Calculations on YVO3 (Pnma) with r2SCAN+rVV10 (remark: the magnetic order is undecided) yield a maximum local magnetic moment of 1.50 Bohr magnetons and a magnetization of 0.42 T. In experiments on it, the ordered moment is 1.72 μB (low-temperature perovskite phase (below 75 K), single crystal, for V, neutron diffraction magnetic refinement).
With r2SCAN meta-GGA, we obtain for Nd6InSi2 (Immm) (remark: 4f moments left out; the magnetic order is undecided) a maximum local magnetic moment of 0.06 Bohr magnetons, a magnetization of 0.02 T and an absolute DOS spin polarization at EF of 0.00 %.
Calculations on Ti2VIn (Cmcm) with r2SCAN meta-GGA (remark: the magnetic order is undecided) yield a maximum local magnetic moment of 1.91 Bohr magnetons, a magnetization of 0.00 T, an absolute DOS spin polarization at EF of 0.00 % and an energy of the lowest non-ferromagnetic order relative to the ferromagnetic state of -3 meV per magnetic atom.
Calculations on FeGeTa (#62) with r2SCAN meta-GGA yield a maximum local magnetic moment of 2.51 Bohr magnetons, a magnetization of 0.00 T, an absolute DOS spin polarization at EF of 0.00 % and an energy of the lowest non-ferromagnetic order relative to the ferromagnetic state of -44 meV per magnetic atom.
With r2SCAN meta-GGA, we obtain for PtU (#63) a maximum local magnetic moment of 2.29 Bohr magnetons, a magnetization of 0.00 T, an absolute DOS spin polarization at EF of 0.00 % and an energy of the lowest non-ferromagnetic order relative to the ferromagnetic state of -13 meV per magnetic atom. As measured, it has a saturation moment per atom of 0.1 μB (CrB type, approximate, magnetization).
With r2SCAN meta-GGA, we obtain for Lu8O32TiY7 (#1) a maximum local magnetic moment of 0.45 Bohr magnetons, a magnetization of 0.00 T and an energy of the lowest non-ferromagnetic order relative to the ferromagnetic state of -1 meV per magnetic atom.
With r2SCAN meta-GGA, we obtain for Sr4FeRh2O9 (P321) (remark: the magnetic order is undecided) a maximum local magnetic moment of 3.84 Bohr magnetons, a magnetization of 0.00 T and an energy of the lowest non-ferromagnetic order relative to the ferromagnetic state of -9 meV per magnetic atom.
Calculations on Bi15O48RuY16 (#1) with r2SCAN meta-GGA (remark: the magnetic order is undecided) yield a maximum local magnetic moment of 0.63 Bohr magnetons, a magnetization of 0.01 T and an energy of the lowest non-ferromagnetic order relative to the ferromagnetic state of 0.0 meV per magnetic atom.
With r2SCAN meta-GGA, we obtain for CuNd4Te3 (#221) (remark: 4f moments left out; the magnetic order is undecided) a maximum local magnetic moment of 0.14 Bohr magnetons, a magnetization of 0.05 T, an absolute DOS spin polarization at EF of 38 % and an energy of the lowest non-ferromagnetic order relative to the ferromagnetic state of 3 meV per magnetic atom.
With r2SCAN+U, we obtain for F48Ga7RuTi8 (#2) (remark: the magnetic order is undecided) a maximum local magnetic moment of 0.72 Bohr magnetons and a magnetization of 0.10 T.
With r2SCAN meta-GGA, we obtain for magnetite (ferroferric oxide) (#227) a maximum local magnetic moment of 3.62 Bohr magnetons, a magnetization of 0.64 T, an absolute DOS spin polarization at EF of 100 % and an energy of the lowest non-ferromagnetic order relative to the ferromagnetic state of -241 meV per magnetic atom. When it is measured, the ordered moment is 4 μB (powder, for Fe, 298 K, A (tetrahedral) site, room temperature uncertain) and the saturation magnetisation is 0.6 T (spinel, 298 K).
With r2SCAN meta-GGA, we obtain for Au3Co2Hf3 (#189) a maximum local magnetic moment of 0.74 Bohr magnetons, a magnetization of 0.00 T, an absolute DOS spin polarization at EF of 0.00 % and an energy of the lowest non-ferromagnetic order relative to the ferromagnetic state of -13 meV per magnetic atom.
With r2SCAN meta-GGA, we obtain for Mg3AuAl4(HPO4)4(PO4)4·8H2O (#1) (remark: the magnetic order is undecided) a maximum local magnetic moment of 0.56 Bohr magnetons, a magnetization of 0.02 T and an energy of the lowest non-ferromagnetic order relative to the ferromagnetic state of 0.0 meV per magnetic atom.
Calculations on LiEu2Mg (P4/mmm) with r2SCAN+rVV10 yield a maximum local magnetic moment of 7.08 Bohr magnetons, a magnetization of 0.00 T, an absolute DOS spin polarization at EF of 0.00 % and an energy of the lowest non-ferromagnetic order relative to the ferromagnetic state of -46 meV per magnetic atom.
With r2SCAN meta-GGA, we obtain for Ni6O7 (P-1) (remark: the magnetic order is undecided) a maximum local magnetic moment of 1.58 Bohr magnetons, a magnetization of 0.00 T and an energy of the lowest non-ferromagnetic order relative to the ferromagnetic state of -93 meV per magnetic atom.
With r2SCAN meta-GGA, we obtain for AlNi3O6 (#11) a maximum local magnetic moment of 0.89 Bohr magnetons, a magnetization of 0.00 T and an energy of the lowest non-ferromagnetic order relative to the ferromagnetic state of -2 meV per magnetic atom.